We ran PBE on hexagonal CsMgCl3 and found that its volume is 30 Å³ per atom.

When a free-standing 2D crystal of ordered W0.5Mo0.5S2 (Cm, no. 8) (2-layer) is calculated with HSE06@PBE (remark: doubtful), the ionization potential is 5.6 eV.

We ran PBE+D3(BJ) on Ga8Te3Se3S2 (Pm) and found that its energy of formation is -0.5 eV per atom.

We ran PBE+D3 on the (11-20) surface of In2Ga2P3As (R3m) (10.2 Å film) and found that its ionization potential is 5.1 eV.

We ran HSE06@PBE on the point defect S(O) in ZnO (1-in-18 replacement) and found that its calculated widest gap near the Fermi level is 2.326 eV and its calculated gap between filled and empty levels is 2.326 eV. Experimentally, undoped ZnO (wurtzite, P63mc) has a band gap of 3.37 eV.

When the point defect Vac(Pb)^{×} in PbCl2 (Fm-3m, no. 225) (24 atoms per supercell) is calculated with r2SCAN (remark: doubtful: the moment doesn't fit the electron count, so bands are partly filled on this k-mesh), the calculated widest gap near the Fermi level is 3.716 eV and the calculated gap between filled and empty levels is 0.000 eV. When PbCl2 (Pnma) is measured, the band gap is 4.86 eV (probably a direct gap, at an unstated temperature, from optical spectra, on microcrystals embedded in NaCl).

When the point defect Vac(Se)^{×} (site 3 of 8) in Hf4TiS2Se8 (P3m1, no. 156) (45-atom simulation cell, with respect to the elemental phases) is calculated with PET-OMAD-S (machine-learned potential) (remark: doubtful: it includes the strain energy of another functional's geometry), the defect formation energy is 3.1 eV.

We ran r2SCAN on Cd2Ag2AsPO8 (Amm2) and found that its hole mass (harmonic mean over directions) is 1.998 m_e.

We ran HSE06@PBE on a (11-20) slab of wurtzite AlSb (P6_3mc, no. 186) (4.4 Å thin film) and found that its ionization potential is 5.7 eV. Experiment gives AlSb (F-43m) an ionisation energy of 5.2 eV.

When the point defect Vac(Si)^{×} in TiPtSi (I-4m2, no. 119) (-0.8% biaxial epitaxial strain on (001) (ordered-phase indexing), 24-atom simulation cell) is calculated with PBE, the calculated gap between filled and empty levels is 0.000 eV.

When the point defect Vac(Zr)^{×} in monoclinic ZrO2 (P2_1/c, no. 14) (O-rich limit, 24-atom supercell) is calculated with PBE (remark: doubtful: it includes the strain energy of another functional's geometry), the defect formation energy is 5.9 eV.

We ran LDA on the (010) surface of Zr3TiN2 (Amm2) (15.4 Å film) and found that its work function is 3.6 eV.